Simulation summary

rhombohedral PbRe2O6 (R-3m), [0001] axis strained by +2.4%, remaining dimensions unchanged by PBE → calculated band-gap energy 0.0 eV
hexagonal PtMoS4 (P-6m2) by PBE+D3(BJ) → volumetric mass density 6.465 g/cc, mean distance to the closest neighbouring atom 2.419 angstrom, unit-cell edge length a 3.246 angstrom, cell parameter along the c axis 11.80 angstrom, mean bond length between the Pt site and its 6 nearest neighbours 2.414 angstrom
orthorhombic MoO3 (molybdenum trioxide) (Ama2), lattice parameters set to CrO3 values by PBE+D3(BJ) (remark: doubtful) → hole conductivity effective mass (directional harmonic mean) 2.086 mₑ
pyrophanite (MnTiO3) (R-3) by PET-OMat-S (machine-learned potential) → average volume per atom 11 A^3/atom; vs observed: volume = 10.89 Å³/atom (diffraction)
β-silicon nitride, under 5 GPa by HSE06@PBE → calculated smallest valence-to-conduction band gap at the same k-point 6.106 eV; vs observed: Si3N4 (γ, spinel, Fd-3m) at ambient pressure: band gap = 5.05 eV
rhombohedral Al2CTe (R3m), +3% shear, axes [1-100] and [0001] by PET-OMat-S (machine-learned potential) → wavenumber of the lowest-lying optical phonon at the Brillouin zone centre (negative if imaginary) 107.4 1/cm
wurtzite AlP (P63mc), at 0.5 GPa by MACE-MPA-0 (machine-learned potential) → average volume per atom 21 A^3/atom
cubic perovskite calcium titanate by WC → CBM effective mass 0.53 mₑ
xenotime yttrium phosphate, +4.5% shear, axes [100] and [001] by PET-MAD-S 1.6 (machine-learned potential) (remark: without LO-TO splitting) → ω_max(Γ) 1020 1/cm; vs observed: unstrained YPO4 (I41/amd): highest zone-centre phonon = 1058 cm⁻¹ (Raman)
cubic SrEu3O4 (Pm-3m), lattice parameters set to BaEu3O4 values by MACE-MPA-0 (machine-learned potential) → Voigt–Reuss–Hill shear modulus 46.27 GPa, VRH Young's modulus 109.7 GPa, C11 106.8 GPa, C12 33.69 GPa, C44 54.19 GPa, Hill-averaged Poisson ratio 0.185
InGaSSe, nanosheet by PET-OMat-S+D3(BJ) (machine-learned potential) → wavenumber of the lowest-lying optical phonon at the Brillouin zone centre (negative if imaginary) 45.92 1/cm
SnO (tin monoxide), nanosheet, biaxial in-plane strain ε = -1.6% by PBEsol → mean distance to the closest neighbouring atom 2.136 angstrom, geometric thickness (center to center of the outermost atoms) 2.705 angstrom, shortest center-to-vertex distance in the Sn coordination polyhedron 2.136 angstrom